Simulation summary

According to LDA, L12 trinickel silicide (lattice fixed to that of Ni3Ge) has a net magnetization of 0.00 Bohr magnetons per atom.
In experiments on unstrained CeSb (field-aligned paramagnetic phase above the 1/3 plateau, Fm-3m), the saturation moment per atom is 1 μB (single crystal, SQUID magnetometry). According to PBEsol, cerium monoantimonide (CeSb) (Fm-3m) (ε_biax = -2% in the (001) plane) has a net magnetization of 0.34 Bohr magnetons per atom.
According to r2SCAN, Ba4CrTaO8 (Cmmm) has a net magnetization of 0.00 Bohr magnetons per atom.
According to LDA, Sc2CuS3Se (P-6m2) (-0.75% uniaxial deformation along [11-20]) has a net magnetization of 0.05 Bohr magnetons per atom.
According to PBEsol, NaGdSSe (R3m) (ε_biax = +3% in the (0001) plane) has a net magnetization of 1.75 Bohr magnetons per atom.
According to r2SCAN, Sr2MnZn2F10 (C2/m) has a net magnetization of 0.00 Bohr magnetons per atom.
At the PBEsol level, CrAu4 (I4/m) (FM) shows a net magnetization of 0.76 Bohr magnetons per atom.
According to AM05, NiAu (R-3m) has a net magnetization of 0.17 Bohr magnetons per atom.
According to LDA, calcite-type iron(III) borate (R-3c) has a net magnetization of 0.00 Bohr magnetons per atom.
At the PBEsol level, AuNi2 (Immm) shows a net magnetization of 0.32 Bohr magnetons per atom.
According to PBE, EuFe2PAs (I4mm) has a net magnetization of 1.36 Bohr magnetons per atom.
According to LDA, InScMn2O6 (P-3m1) (ε_biax = -3.6% in the (0001) plane) has a net magnetization of 0.72 Bohr magnetons per atom.